DFT results

CsSnBi (space group Imm2), temperature: 300 by r2SCAN meta-GGA => lattice thermal conductivity in its best direction at 300 K by the Boltzmann equation in r2SCAN 0.26 W/(m K), mean lattice thermal conductivity with one isotope of each element at 300 K by the Boltzmann equation in r2SCAN 0.25 W/(m K), share of the heat-carrying phonons' scattering that is by four-phonon collisions at 300 K by the Boltzmann equation in r2SCAN 14.8 %, free path beyond which half of the heat is carried at 300 K by the Boltzmann equation in r2SCAN 12.2 nm, lattice thermal conductivity along a at 300 K by the Boltzmann equation in r2SCAN 0.26 W/(m K), lattice thermal conductivity along b at 300 K by the Boltzmann equation in r2SCAN 0.25 W/(m K)
BiAlTeO6(0001) surface (space group P-31c) by r2SCAN meta-GGA => surface energy 0.8 J/m2
Sr3PbS4 (space group I4/mmm) by r2SCAN+rVV10, averaged at 300 K => mean hole mass 0.29 mₑ
AgCuZnGaSe4 (space group I-4) by r2SCAN+rVV10 => contrast of the reflectance between polarisations at 1064 nm 41 points
Sc2O3 (space group C2/m), no spin by r2SCAN meta-GGA => volume 12 Å³/atom [lab value: Sc2O3 (Ia-3): volume = 11.96 Å³/atom (diffraction)]
pyrochlore La2Hf2O7 (space group Fd-3m), temperature: 300 by Boltzmann equation in r2SCAN => mean lattice thermal conductivity at 300 K by the Boltzmann equation in r2SCAN 3.15 W/(m K), lattice thermal conductivity in its worst direction at 300 K by the Boltzmann equation in r2SCAN 3.15 W/(m K), ratio of the best direction's lattice thermal conductivity to the worst's at 300 K by the Boltzmann equation in r2SCAN 1.00, mean width of the phonons, as a share of their frequency, in r2SCAN at 300 K 4.1 %, share of the lattice thermal conductivity that is tunnelling between modes in r2SCAN at 300 K 19 %
KVMo2Se6 (space group P-62m) by HSE06 hybrid DFT => calculated least direct gap 1.42 eV
Ga2Al3SeI9 (space group R-3) by Meep, on r2SCAN with the gap of HSE06 => wire-grid extinction ratio at 193 nm 39.6 dB, wire-grid transmittance at 193 nm 27 %
Li3BO (space group R-3m), spin-orbit: if heavy by r2SCAN meta-GGA => logarithmic mean energy of the phonons that couple in r2SCAN, with any correction for spin-orbit coupling 56.9 meV, London penetration depth without defects in r2SCAN, with any correction for spin-orbit coupling 99 nm, coherence length without defects in r2SCAN, with any correction for spin-orbit coupling 66 nm, spread of the superconducting gap over the Fermi surface in r2SCAN, with any correction for spin-orbit coupling 171 %, product of λ and the phonons' mean square energy in r2SCAN, with any correction for spin-orbit coupling 2215 meV²
Tm (space group Fm-3m) by r2SCAN, at 300 K with vibrations => volume at 300 K with vibrations by r2SCAN 30.32 Å³ per atom [lab value: Tm (P63/mmc): volume = 30.10 Å³/atom (diffraction)]
inverse spinel Fe3O4 by r2SCAN meta-GGA => largest atomic moment 3.62 μB, magnetisation 0.64 T, size of the spin polarisation at Fermi level 100 %, lead of parallel spins over the best other order -241 meV per magnetic atom [lab value: ordered moment = 3.6 μB (single crystal, for Fe, 298 K, B (octahedral) site, possibly 1.2% Ti, room temperature uncertain), saturation magnetisation = 0.6 T (spinel, 293 K)]
BiTaOF6 (space group Aem2) by r2SCANh => volume 16 Å³/atom
Ti4TaN5 (space group P6_3/mmc) by r2SCAN meta-GGA => shear modulus 206 GPa, Young's modulus 505 GPa
Cs2KBi (space group P6_3/mmc), temperature: 600, bands: hse06, carriers: holes, doping: 19 by r2SCAN's bands fitted to HSE06's (with spin-orbit coupling) => band gap of the bands used, in HSE06 with spin-orbit coupling 0.24 eV
Ta2CoNi4 (space group C2/m), gap: HSE06, wavelength: 365, period: 100, width: 30, height: 150 by PBEsol, with independent particles => film's refractive index n at 365 nm 3.19, film's extinction coefficient k at 365 nm 3.66
CuAu-ordered GaAlN2 (space group P-4m2) by DD-r2SCANH with spin-orbit coupling => calculated band gap 4.9 eV
Al6MoO12 (space group R-3) by HSE06 hybrid DFT => volume 9 Å³/atom
ZrNi4Zn (space group F-43m) by r2SCAN meta-GGA => volume 13 Å³/atom
Mg2HgSe3 (space group Cc) by r2SCAN+rVV10 => bulk modulus 51 GPa
BaMgZnGa2N4 (space group P2/m) by DFT-LDA => volume 13 Å³/atom
ZnBiSb (space group P41212) by r2SCAN meta-GGA => formation energy 0.0 eV/atom
antifluorite Rh2P(100) surface by r2SCAN meta-GGA => surface energy 2.0 J/m2
ScHfOs2 (space group Fm-3m) by r2SCAN meta-GGA => density 15.02 g/cm³, energy above competing phases 11 meV/atom, cohesive energy 7.27 eV/atom, states at Fermi level 0.58 per eV per atom
sulvanite-type Cu3VSe4, temperature: 300, bands: hse06, carriers: electrons, doping: 19 by strained cells' levels (r2SCAN, without spin-orbit coupling) => electrons' deformation potential 1.7 eV
ThNiSn (space group Pnma) by r2SCAN meta-GGA => formation energy -0.6 eV/atom
HfSiO4 (space group I4_1/amd) by DD-r2SCANH with spin-orbit coupling => calculated band gap 8.6 eV [lab value: HfSiO4 (amorphous): band gap = 6.0 eV]
chalcopyrite CdGeAs2, temperature: 300, grain: 50 by r2SCAN meta-GGA => lattice thermal conductivity in its best direction at 300 K by the Boltzmann equation in r2SCAN 7.42 W/(m K), mean lattice thermal conductivity with one isotope of each element at 300 K by the Boltzmann equation in r2SCAN 7.41 W/(m K), share of the heat-carrying phonons' scattering that is by four-phonon collisions at 300 K by the Boltzmann equation in r2SCAN 12.3 %, free path beyond which half of the heat is carried at 300 K by the Boltzmann equation in r2SCAN 247.7 nm, lattice thermal conductivity along a at 300 K by the Boltzmann equation in r2SCAN 7.28 W/(m K), lattice thermal conductivity along b at 300 K by the Boltzmann equation in r2SCAN 7.28 W/(m K) [lab value: thermal conductivity = 4.18 W/(m K) (single crystal, in the basal plane)]
Na3TaNb2O6 (space group P-6m2), temperature: 300 by r2SCAN meta-GGA => lattice thermal conductivity along c at 300 K by the Boltzmann equation in r2SCAN 3.99 W/(m K)
Ni3Pt3Rh4Ir2O18 (space group P3) by r2SCAN+U => shear modulus 98 GPa, Young's modulus 257 GPa
LiSc2O3 (space group Immm), spin-orbit: if heavy by r2SCAN with the coupling to phonons => Sommerfeld coefficient γ in r2SCAN, with any correction for spin-orbit coupling 5.15 mJ/(mol K²)
ZrRuTe (space group F-43m) by revTPSS => magnetic moment 0.0 μB/atom
Rh2Si3Te3 (space group R-3) by HSEsol => static dielectric constant 21